Simulation summary

Crystal	Symmetry	Case	Theory	Remark	Result	measured
LuGa3O6	Cm	-	SevenNet-0 (machine-learned potential)	-	shear modulus (Hill average) 52.46 GPa; Young's modulus (Hill average) 139.9 GPa; Poisson's ratio (Hill average) 0.334; longitudinal speed of sound in a polycrystal 5.639 km/s; transverse speed of sound in a polycrystal 2.817 km/s; elastic Debye temperature 410.3 K	-
B2 NiAl	Pm-3m	-	PBE	-	density of states within about 0.2 eV of the Fermi level 0.414 states/eV per atom; mean Fermi velocity 7.207 10⁵ m/s	-
MnFePd3Ni3	Amm2	+1.5% uniaxial strain along [010], other dimensions held	PBE	-	mean distance to the nearest neighbour 2.597 Å; shortest distance from Mn to its first shell of neighbours 2.604 Å; longest distance from Mn to its first shell of neighbours 2.738 Å	-
CdMg7S6Te2	P3m1	-	HSE06@PBE	-	calculated smallest direct gap 1.540 eV	-
ReMoWS9	P3m1	-	PBE	-	volume 27 Å³ per atom	-
Ti2MnFe	P4/mmm	(001) in-plane biaxial strain of +0.75%	CHGNet 0.3.0 (machine-learned potential)	-	energy relative to the unstrained cell 0.930 meV/atom; mean in-plane stress, positive in tension 1.596 GPa	-
W2ReO9	P-3m1	-	PBEsol	-	volume 14 Å³ per atom	-
CdHgSSe	P3m1	-	PET-OMAD-S (machine-learned potential)	-	bulk modulus 54 GPa	-
ScAl3O6	R3	-1.5% biaxial strain in the (0001) plane	PBE0	-	calculated band gap 8.1 eV	-
Pb6Se5Te	P-6m2	-	r2SCAN	-	volume 37 Å³ per atom	-
InGaAlN3	Cm	-	PBE+D3(BJ)	-	calculated band gap 1.2 eV	-
silver (Ag)	-	-	GFN1-xTB (tight binding)	-	longitudinal speed of sound in a polycrystal 3.931 km/s; transverse speed of sound in a polycrystal 1.618 km/s; elastic Debye temperature 204.6 K	longitudinal speed of sound = 3600 m/s (typical value), transverse speed of sound = 1.59 km/s (polycrystal, 293 K), Debye temperature = 226 K (fcc, calorimetric, low-temperature limit)
CuSnO2	-	atomically thin sheet, strained +1.5% along both in-plane axes	LDA	doubtful	work function 5.4 eV	-
Sr3HfTi2O9	P4/mmm	-	CHGNet 0.3.0 (machine-learned potential)	-	lowest optical phonon at the zone centre (negative if imaginary) -132.7 cm⁻¹	-
GeSi5	P3m1	-	PBE	-	elastic constant C33 183.1 GPa; elastic constant C44 56.94 GPa	-
marcasite-type ruthenium diantimonide	-	(100) in-plane biaxial strain of -1.5%	PBEsol	-	longest distance from Ru to its first shell of neighbours 2.638 Å; strain normal to the (100) plane 1.086 %	-
Be4TeO7	F-43m	-	PBEsol	-	volume 9 Å³ per atom	volume = 9.06 Å³/atom (diffraction)
rutile hafnium oxide	-	under uniaxial strain of -1% in the [100] direction	CHGNet 0.3.0 (machine-learned potential)	-	energy relative to the unstrained cell 0.484 meV/atom; uniaxial stress, positive in tension -1.196 GPa	-
Si3CGe2	P3m1	-	vdW-DF	-	calculated band gap 0.0 eV	-
Ga3PAs2	Pmm2	-	r²SCAN+D3(BJ)	doubtful: it includes the strain energy of another functional's geometry	energy of formation -0.5 eV per atom	-
SnCl4	P2/c	-	PBE+D3(BJ)	-	mean distance from the Sn site to its 6 nearest neighbours 2.495 Å	-
Sr2LaRuO6	R-3	-	HSE06@PBE	-	calculated band gap 2.3 eV	-
Fe2GaN3	Imm2	-	WC	-	density of states within about 0.2 eV of the Fermi level 0.592 states/eV per atom	-
Sn2Si7C	P1	(001) in-plane biaxial strain of -1.2%	r2SCAN	-	volume 20 Å³ per atom	-